First-principles data

When NaTlF2 in Pbcm is calculated with r2SCAN, the total magnetic moment per atom is 0.0 μB per atom.
When Li5Ba2Zr3N7 in No. 160 is calculated with r2SCAN, the volume per atom is 12 Å³/atom.
We ran r2SCAN+rVV10 on NaTaN2 in No. 166 and found that its theoretical electronic band gap is 1.6 eV.
When Cs4Cu2Fe4O9 in C2 is calculated with r2SCAN, the total magnetic moment per atom is 0.0 μB per atom.
We ran PBEsol+DMFT at 600 K with no U on the anions on RhGe3O8 in No. 65 (double counting: following, kelvin: 600) and found that its magnetic-ion PDOS normalized to the total DOS at the poorer DMFT gap edge (0 when the gap is absent or determined by a wide band) is 0.0 %.
When AgHgF8 in No. 2 is calculated with PBE, the theoretical electronic band gap is 0.6 eV.
When CsTlGe2Br6 in Fm-3m is calculated with HSEsol, the total magnetic moment per atom is 0.0 μB per atom.
We ran the learned potential PET-OMATPES, at its own relaxed structure and not DFT's on Co7Be3B8 in No. 191 and found that its equilibrium volume predicted by a machine-learned interatomic potential is 7.50 Å³/atom, its E_f (MLIP energies, MLIP-relaxed geometries) is -0.220 eV/atom and its ML-potential decomposition energy (negative if stable, all structures relaxed with the same potential) is 57 meV per atom.
When BiSeBr (Pnma) is measured, the density is 6.94 g/cm³ (298 K, X-ray). We ran r2SCAN+D4 on BiSeBr in Pnma and found that its crystallographic density D_x is 6.71 g/cc and its formation energy ΔE_cp relative to the most competing phases is -20 meV per atom.
When Li2Mn3CuP3 in No. 115 is calculated with r2SCAN, the theoretical electronic band gap is 0.3 eV.
In experiments on NaMnCl3 (R-3), the volume is 23.36 Å³/atom (diffraction). When ilmenite-type NaMnCl3 is calculated with r2SCAN, the volume per atom is 23 Å³/atom.
When SrPdGe in No. 198 is calculated with r2SCAN, the crystallographic density D_x is 6.06 g/cc, the formation energy ΔE_cp relative to the most competing phases is -20 meV per atom and the DOS at the Fermi level is 0.21 per eV per atom.
We ran PBE on ZrRu2P2 in I4/mmm and found that its volume per atom is 15 Å³/atom.
We ran rev-vdW-DF2 on KPt2Se3 in No. 166 and found that its E_form is -0.6 eV/atom.
As measured, BiScO3 (C2) has a volume of 13.73 Å³/atom (diffraction). We ran r2SCAN on BiScO3 in No. 148 and found that its volume per atom is 14 Å³/atom.
We ran r2SCAN on Li5Ca2Zr3N7 in No. 160 and found that its crystallographic density D_x is 4.26 g/cc, its formation energy ΔE_cp relative to the most competing phases is 49 meV per atom and its cohesive energy is 4.96 eV/atom.
When CaNiIr in P4122 is calculated with r2SCAN, the volume per atom is 16 Å³/atom.
When LiUSbO6 in No. 146 is calculated with r2SCAN, the bulk modulus K is 91 GPa.
When Bi2AlCrO6 in No. 7 is calculated with r2SCAN+U, the crystallographic density D_x is 8.51 g/cc and the formation energy ΔE_cp relative to the most competing phases is 40 meV per atom.
We ran r2SCAN on Gd2C6P in No. 164 and found that its max. atomic moment is 7.01 μ_B, its spontaneous magnetization is 0.00 T, its unsigned degree of spin polarisation at E_F is 0.0 % and its FM stabilisation energy against the most favourable competing order is -24 meV per magnetic atom.
When La2AsI2 in P-3m1 is calculated with r2SCAN+D4, the crystallographic density D_x is 5.45 g/cc, the formation energy ΔE_cp relative to the most competing phases is -37 meV per atom and the DOS at the Fermi level is 0.37 per eV per atom.
We ran r2SCAN on Cs2AgF5 in No. 22 and found that its total magnetic moment per atom is 0.0 μB per atom.
We ran r2SCAN+rVV10 on Mg2Al2SbSe5 in No. 164 and found that its total magnetic moment per atom is 0.0 μB per atom.
We ran PET-MAD, by classical dynamics on LiAuF6 in No. 14 (element: Li, temperature: 600, vacancies: 2) (remark: an upper limit) and found that its log10 of the Li tracer diffusion coefficient (or its upper bound) at 600 K with 2% Li vacancies, from MD with a universal interatomic potential is -6.70 cm²/s and its log₁₀ of the MD-simulated 600 K Li ionic conductivity σ (Li vacancy fraction 2%, universal MLIP, may be an upper limit) is -2.26 S/cm.